Benchmark for BaLu6Ge7O24 (P21/m)

Volume
- expt.: 13.76 Å³/atom (298 K, diffraction)
- calculated, r²SCAN: 13.78 Å³/atom